DFT results

orthorhombic MgZn6O7 (space group No. 44), neutral vacancy on the O sublattice (V_O) (site 2 of 4), cell size N_atoms = 28 by HSE06 -> calculated largest eigenvalue gap in the neighborhood of the Fermi level 2.066 eV, calculated E_LUMO − E_HOMO 2.066 eV
HgGaTeI, Cd replacing Ga (Cd_Ga) in a sheet, 1 of 9 replaced by HSE06 -> calculated largest eigenvalue gap in the neighborhood of the Fermi level 1.191 eV, calculated E_LUMO − E_HOMO 0.647 eV, total spin magnetic moment of the cell 1 μB, maximum site-projected spin moment 0.186 μB
monoclinic In2AlAs2Sb (space group No. 8), Se replacing As (Se_As) (site 2 of 4), 12.5% Se-doped by HSE06 -> calculated largest eigenvalue gap in the neighborhood of the Fermi level 0.240 eV, calculated E_LUMO − E_HOMO 0.000 eV
PtS (space group P42/m), Cr substituting for Pt (site 3 of 3), 1 in 16 by HSE06 -> calculated largest eigenvalue gap in the neighborhood of the Fermi level 1.368 eV, calculated E_LUMO − E_HOMO 1.368 eV, total spin magnetic moment of the cell 4 μB, maximum site-projected spin moment 3.562 μB; vs measured: undoped PtS (P42/mmc): optical gap 0.8 eV (298 K)
NbSeO5 (space group P1), Ta substituting for Nb (6-fold site), 1 in 4 by HSE06 -> calculated largest eigenvalue gap in the neighborhood of the Fermi level 4.605 eV, calculated E_LUMO − E_HOMO 4.605 eV
orthorhombic silver aluminum oxide (AgAlO2) (space group No. 33), Cd replacing Ag (Cd_Ag), 1 of 8 replaced by PBEsol -> calculated largest eigenvalue gap in the neighborhood of the Fermi level 0.538 eV, calculated E_LUMO − E_HOMO 0.000 eV; vs measured: AgAlO2 (Pna21): optical gap 2.8 eV (give or take 0.1, at an unstated temperature, by diffuse reflectance, on a powder)
tetragonal germanium(IV) sulfide (GeS2) (space group No. 137) by RS-DDH -> calculated largest eigenvalue gap in the neighborhood of the Fermi level 2.483 eV, calculated E_LUMO − E_HOMO 2.483 eV; vs measured: GeS2 (phase not stated): band gap 3.4 eV
monoclinic hafnium dioxide (space group No. 14), Sn replacing Hf (Sn_Hf), 1 of 8 replaced by DD-r2SCANH -> calculated largest eigenvalue gap in the neighborhood of the Fermi level 6.156 eV, calculated E_LUMO − E_HOMO 6.156 eV; vs measured: undoped HfO2 (monoclinic, P21/c): band gap 6.0 eV (approximate)
gahnite (zinc aluminate), P replacing O (P_O), 1 of 16 replaced by HSE06 -> calculated largest eigenvalue gap in the neighborhood of the Fermi level 2.491 eV, calculated E_LUMO − E_HOMO 0.000 eV
CuAu-type copper indium sulfide by HSEsol -> calculated largest eigenvalue gap in the neighborhood of the Fermi level 1.184 eV, calculated E_LUMO − E_HOMO 1.184 eV; vs measured: CuInS2 (chalcopyrite, I-42d): band gap 1.5 eV (298 K)
gamma-copper(II) molybdate (space group No. 2), Ag replacing Cu (Ag_Cu) (site 2 of 3), 1 of 6 replaced by SOGGA11-X (remark: doubtful) -> calculated largest eigenvalue gap in the neighborhood of the Fermi level 4.057 eV, calculated E_LUMO − E_HOMO 4.057 eV, total spin magnetic moment of the cell 2 μB, maximum site-projected spin moment 0.812 μB
cotunnite-type manganese difluoride, neutral vacancy on the F sublattice (V_F) (3-fold site), cell size N_atoms = 24 by HSE06 (remark: not the ground state) -> calculated largest eigenvalue gap in the neighborhood of the Fermi level 2.800 eV, calculated E_LUMO − E_HOMO 0.788 eV, total spin magnetic moment of the cell 39 μB, maximum site-projected spin moment 4.664 μB; vs measured: undoped MnF2 (rutile, P42/mnm): band gap 9.0 eV
BaCu3O4 (space group Cmmm), Y substituting for Ba, 1 in 4 by r2SCAN (remark: doubtful: the moment doesn't fit the electron count, so bands are partly filled on this k-mesh) -> calculated largest eigenvalue gap in the neighborhood of the Fermi level 0.236 eV, calculated E_LUMO − E_HOMO 0.000 eV
orthorhombic Fr2AsP2 (space group No. 69), neutral P antisite on the As site (P_As), cell size N_atoms = 30 by PBEsol -> calculated largest eigenvalue gap in the neighborhood of the Fermi level 0.559 eV, calculated E_LUMO − E_HOMO 0.559 eV
tetragonal Cs2TeCl4Br2 (space group No. 139) by HSE06 -> calculated largest eigenvalue gap in the neighborhood of the Fermi level 2.922 eV, calculated E_LUMO − E_HOMO 2.922 eV
monoclinic Ga2AlB2P5 (space group No. 8), S replacing P (S_P) (site 5 of 5), 6.67% S-doped by PBEsol -> calculated largest eigenvalue gap in the neighborhood of the Fermi level 0.571 eV, calculated E_LUMO − E_HOMO 0.000 eV